Computed values

* Sr2Ta2O7 (No. 12): r2SCAN theoretical density 5.498 g/cm3, ⟨d_NN⟩ 1.969 angstrom, length of lattice vector a 6.823 angstrom, lattice parameter b 10.35 angstrom, lattice parameter c 5.674 angstrom, β (conventional cell) 102.0 deg
* Si3N (No. 182): r2SCAN theoretical density 3.339 g/cm3, ⟨d_NN⟩ 2.133 angstrom, length of lattice vector a 5.294 angstrom, lattice parameter c 4.027 angstrom, mean Si-site bond distance (CN = 2) 2.133 angstrom
* W2GaP (No. 99): r2SCAN theoretical density 13.28 g/cm3, ⟨d_NN⟩ 2.574 angstrom, length of lattice vector a 3.150 angstrom, lattice parameter c 5.906 angstrom, mean Ga-site bond distance (CN = 9) 2.716 angstrom
* Pd3Au (No. 65): r2SCAN theoretical density 13.77 g/cm3, ⟨d_NN⟩ 2.791 angstrom, length of lattice vector a 5.582 angstrom, lattice parameter b 7.976 angstrom, lattice parameter c 2.796 angstrom, mean Pd-site bond distance (CN = 12) 2.802 angstrom
* Ta4Ti3 (P6/mmm): r2SCAN theoretical density 11.64 g/cm3, ⟨d_NN⟩ 2.708 angstrom, length of lattice vector a 5.247 angstrom, lattice parameter c 5.192 angstrom, mean Ti-site bond distance (CN = 4) 2.623 angstrom
* ordered GaSb0.25As0.75 (No. 8): r2SCAN theoretical density 5.357 g/cm3, ⟨d_NN⟩ 2.480 angstrom, length of lattice vector a 15.20 angstrom, lattice parameter b 4.079 angstrom, lattice parameter c 7.063 angstrom, β (conventional cell) 117.7 deg
* Ca3CdF4Cl4 (No. 6): r²SCAN+D3(BJ) theoretical density 3.131 g/cm3, ⟨d_NN⟩ 2.411 angstrom, length of lattice vector a 6.822 angstrom, lattice parameter b 3.910 angstrom, lattice parameter c 9.238 angstrom, β (conventional cell) 104.2 deg
* CaCuB (No. 187): r2SCAN theoretical density 3.951 g/cm3, ⟨d_NN⟩ 2.383 angstrom, length of lattice vector a 3.610 angstrom, lattice parameter c 4.262 angstrom, mean Cu-site bond distance (CN = 3) 2.084 angstrom
* ZrPtCuAl (No. 216): r2SCAN theoretical density 9.841 g/cm3, ⟨d_NN⟩ 2.743 angstrom, length of lattice vector a 6.336 angstrom, mean Pt-site bond distance (CN = 8) 2.743 angstrom
* LiTaO3 (Pm-3m): HSE06 theoretical density 6.488 g/cm3, ⟨d_NN⟩ 2.124 angstrom, length of lattice vector a 3.923 angstrom, mean Li-site bond distance (CN = 12) 2.774 angstrom [observed: LiTaO3 (trigonal, R3c): density 7.45 g/cm³ (single crystal, 298 K)]
* CaHg2 (Imma): PBEsol theoretical density 10.03 g/cm3, ⟨d_NN⟩ 2.989 angstrom, length of lattice vector a 4.900 angstrom, lattice parameter b 7.024 angstrom, lattice parameter c 8.486 angstrom, mean Hg-site bond distance (CN = 10) 3.185 angstrom
* Cs2NaCdF6 (No. 225), (001) in-plane biaxial strain of +3.6%: r2SCAN theoretical density 4.607 g/cm3, ⟨d_NN⟩ 2.366 angstrom, min. Cs–1NN distance 3.176 angstrom, maximum distance from Cs to its first-shell neighbors 3.267 angstrom, out-of-plane strain normal to (001) -2.396 %
* Na2HgS2 (I4/mmm): r2SCAN theoretical density 3.991 g/cm3, ⟨d_NN⟩ 2.538 angstrom, length of lattice vector a 4.060 angstrom, lattice parameter c 15.68 angstrom, average distance from the S site to the atoms in its nearest-neighbour shell 2.310 angstrom
* LaNiSi (I41md): r2SCAN theoretical density 6.115 g/cm3, ⟨d_NN⟩ 2.597 angstrom, length of lattice vector a 4.192 angstrom, lattice parameter c 13.95 angstrom, mean Si-site bond distance (CN = 3) 2.373 angstrom [observed: a = 4.18, c = 14.078 Å (powder XRD)]
* Nb2CSb MAX phase (P63/mmc): r2SCAN theoretical density 8.309 g/cm3, ⟨d_NN⟩ 2.400 angstrom, length of lattice vector a 3.385 angstrom, lattice parameter c 12.87 angstrom, mean Nb-site bond distance (CN = 3) 2.236 angstrom [observed: a = 3.329, c = 13.21 Å (powder, X-ray diffraction)]
* Mo3Te2SSe3 (No. 8): r²SCAN+rVV10 theoretical density 6.824 g/cm3, ⟨d_NN⟩ 2.525 angstrom, length of lattice vector a 13.61 angstrom, lattice parameter b 3.363 angstrom, lattice parameter c 10.46 angstrom, β (conventional cell) 124.4 deg
* W2C (Pnnm): r2SCAN theoretical density 16.91 g/cm3, ⟨d_NN⟩ 2.112 angstrom, length of lattice vector a 4.683 angstrom, lattice parameter b 5.273 angstrom, lattice parameter c 3.021 angstrom, mean W-site bond distance (CN = 3) 2.115 angstrom [observed: W2C (hexagonal): density 17.34 g/cm³ (theoretical)]
* TiZrWN3 (No. 174): r2SCAN theoretical density 9.489 g/cm3, ⟨d_NN⟩ 2.186 angstrom, length of lattice vector a 5.107 angstrom, lattice parameter c 2.828 angstrom, mean Zr-site bond distance (CN = 6) 2.281 angstrom
* RbBaAs (No. 216): r2SCAN theoretical density 3.928 g/cm3, ⟨d_NN⟩ 3.445 angstrom, length of lattice vector a 7.955 angstrom, mean As-site bond distance (CN = 8) 3.445 angstrom
* LiCoBr4 (I-4): PBEsol theoretical density 3.714 g/cm3, ⟨d_NN⟩ 2.334 angstrom, length of lattice vector a 5.719 angstrom, lattice parameter c 10.54 angstrom, mean Co-site bond distance (CN = 4) 2.297 angstrom
* ordered Ge0.2Si0.8C (No. 156): r2SCAN theoretical density 3.823 g/cm3, ⟨d_NN⟩ 1.894 angstrom, length of lattice vector a 3.107 angstrom, lattice parameter c 12.73 angstrom, mean Ge-site bond distance (CN = 4) 1.943 angstrom
* LaSeO3Cl (No. 11): HSE06 theoretical density 3.538 g/cm3, ⟨d_NN⟩ 1.988 angstrom, length of lattice vector a 5.711 angstrom, lattice parameter b 7.345 angstrom, lattice parameter c 6.758 angstrom, β (conventional cell) 93.86 deg
* SnSe (No. 186): r²SCAN+rVV10 theoretical density 5.708 g/cm3, ⟨d_NN⟩ 2.731 angstrom, length of lattice vector a 4.043 angstrom, lattice parameter c 16.25 angstrom, mean Sn-site bond distance (CN = 3) 2.731 angstrom [observed: SnSe (orthorhombic, Pnma): density 6.179 g/cm³ (300 K)]
* Ba3CuAg2O6 (No. 12): r2SCAN theoretical density 6.723 g/cm3, ⟨d_NN⟩ 2.210 angstrom, length of lattice vector a 9.480 angstrom, lattice parameter b 5.913 angstrom, lattice parameter c 6.984 angstrom, β (conventional cell) 96.54 deg
* Fe6Co4MnNi (No. 12): PBEsol theoretical density 8.592 g/cm3, ⟨d_NN⟩ 2.423 angstrom, length of lattice vector a 7.919 angstrom, lattice parameter b 5.615 angstrom, lattice parameter c 6.273 angstrom, β (conventional cell) 108.5 deg
* Ga3BP3Sb (No. 38): r2SCAN theoretical density 4.571 g/cm3, ⟨d_NN⟩ 2.208 angstrom, length of lattice vector a 3.819 angstrom, lattice parameter b 7.607 angstrom, lattice parameter c 10.87 angstrom, mean Ga-site bond distance (CN = 4) 2.399 angstrom
* Ca2MgTeO6 (No. 12): r2SCAN theoretical density 4.653 g/cm3, ⟨d_NN⟩ 2.012 angstrom, length of lattice vector a 9.478 angstrom, lattice parameter b 5.489 angstrom, lattice parameter c 5.502 angstrom, β (conventional cell) 125.1 deg
* BaGaGeF (P4/nmm): r2SCAN theoretical density 5.597 g/cm3, ⟨d_NN⟩ 2.634 angstrom, length of lattice vector a 4.256 angstrom, lattice parameter c 9.783 angstrom, mean Ga-site bond distance (CN = 4) 2.634 angstrom
* ordered Cd0.75Hg0.25Se (No. 156): r2SCAN theoretical density 6.101 g/cm3, ⟨d_NN⟩ 2.659 angstrom, length of lattice vector a 4.349 angstrom, lattice parameter c 14.18 angstrom, mean Se-site bond distance (CN = 4) 2.662 angstrom
* MgCd2HgSe4 (No. 38): r2SCAN theoretical density 5.604 g/cm3, ⟨d_NN⟩ 2.622 angstrom, length of lattice vector a 4.322 angstrom, lattice parameter b 8.612 angstrom, lattice parameter c 12.19 angstrom, mean Se-site bond distance (CN = 4) 2.642 angstrom
* Ti2MoSi (Ama2): r2SCAN theoretical density 6.090 g/cm3, ⟨d_NN⟩ 2.517 angstrom, length of lattice vector a 4.917 angstrom, lattice parameter b 6.961 angstrom, lattice parameter c 7.003 angstrom, mean Ti-site bond distance (CN = 14) 2.868 angstrom
* Rb2TiBr6 (No. 87): PBEsol theoretical density 4.119 g/cm3, ⟨d_NN⟩ 2.757 angstrom, length of lattice vector a 7.352 angstrom, lattice parameter c 10.41 angstrom, mean Ti-site bond distance (CN = 6) 2.502 angstrom